| compound | space group | case | functional | remark | calculated maximum bandgap in the neighbourhood of the Fermi energy [eV] | calculated gap between the highest occupied and lowest unoccupied levels [eV] | measured |
|---|---|---|---|---|---|---|---|
| Hg2Zn3S5 | Cm | neutral Hg-on-Zn antisite (site 2 of 3), 30-atom cell | HSE06 | - | 1.372 | 1.372 | - |
| cubic SrCl2 | - | Lu_Sr defect, 1 in 16 | PBE | - | 5.197 | 0.000 | undoped SrCl2 (Fm-3m): band gap 7.5 eV |
| wolframite-type ScTaO4 | - | - | HSE06 | - | 5.834 | 5.834 | - |
| Mg3CdZn2O6 | P3m1, trigonal | - | HSE06 | - | 2.617 | 2.617 | - |
| HfSi3O8 | C2/m | N substituting for O (site 1 of 3), 6.25% N | PBEsol | - | 2.299 | 1.110 | - |
| Y2ScAlO6 | R-3 | neutral Sc vacancy, 40-atom cell | PBEsol | - | 4.303 | 0.000 | - |
| Ti3N2O3 | Cm, monoclinic | Nb_Ti defect (site 5 of 6), 16.7% Nb | HSE06 | - | 2.424 | 0.000 | - |
| InScAl4N6 | P3m1, trigonal | V_N^{×} defect (site 5 of 6), 36-atom cell | PBEsol | - | 1.232 | 0.071 | - |
| Mg5ZnO6 | C2/m, monoclinic | - | HSE06@PBE | - | 5.324 | 5.324 | - |
| Zn6S5Se | P3m1, trigonal | - | PBE | - | 1.473 | 1.473 | - |
| Ge3Sc6Sb6AsTe20 | P31m, trigonal | - | r2SCAN | - | 0.311 | 0.000 | - |
| Ba2ZrSnO6 | P4/mmm, tetragonal | - | B3LYP | - | 4.838 | 4.838 | BaZr0.5Sn0.5O3 (alloy, Pm-3m): band gap 4.2 eV (UV-vis diffuse reflectance at room temperature) |
| TiSiC2 | P3m1 | neutral C vacancy (site 2 of 6), 36-atom cell | PBE | doubtful: the moment doesn't fit the electron count, so bands are partly filled on this k-mesh | 0.540 | 0.000 | - |
| ordered Ge0.75Si0.25 | Cm, monoclinic | - | GFN1-xTB (tight binding) | - | 0.244 | 0.244 | - |
| ordered Hg0.5Zn0.5S | P6_3mc, hexagonal | - | HSE06@PBE | - | 1.449 | 1.449 | - |
| GaB5As6 | Pmm2, orthorhombic | - | r2SCAN+D3(BJ) | - | 0.589 | 0.589 | - |